Calculated properties

When MgZnO$_2$ (P$\bar{4}$m2, no. 115) ((100) plane strained biaxially by -1%) is calculated with PBEsol on HSE06 bands + SOC, the spherically averaged electron mobility μ$_n$ (300 K) is 183.4 cm² V⁻¹ s⁻¹, the mean electron mobility in the plane of strain at 300 K is 178.6 cm² V⁻¹ s⁻¹ and the 300 K electron mobility, perpendicular to the plane of strain is 193.1 cm² V⁻¹ s⁻¹.
We ran PET-OMAD-S (machine-learned potential) on Sc4SeS3 (Pm-3m) and found that its shear sound speed (polycrystalline) is 3.601 km s⁻¹ and its elastic Debye temperature θ$_D$ is 458.2 K.
We ran r²SCAN on TiMo$_2$ (I4/mmm, no. 139) (remark: without LO-TO splitting) and found that its highest-frequency Γ mode without LO–TO splitting is 271 cm-1.
When chalcopyrite GaAlAs$_2$ is calculated with PET-OMAD-S (machine-learned potential), the atomic volume is 22.8 A^3/atom.
When anatase TiO$_2$ is calculated with PBEsol, the atomic volume is 11.3 A^3/atom. Measurements on it find a volume of 11.36 Å³/atom (diffraction).
When Na8S3O (Pm-3m) is calculated with PBE, the atomic volume is 21.3 A^3/atom.
We ran mBJ on wurtzite ZnO (P63mc) (+0.75% uniaxial strain along [0001]) and found that its computed minimum direct energy gap is 2.615 eV. In experiments on unstrained ZnO (P63mc), the band gap is 3.34 eV.
When ZnTe is calculated with PBE0@PBE, the computed band gap is 2.89 eV. When ZnTe (F-43m) is measured, the band gap is 2.2 eV (cubic, 298 K).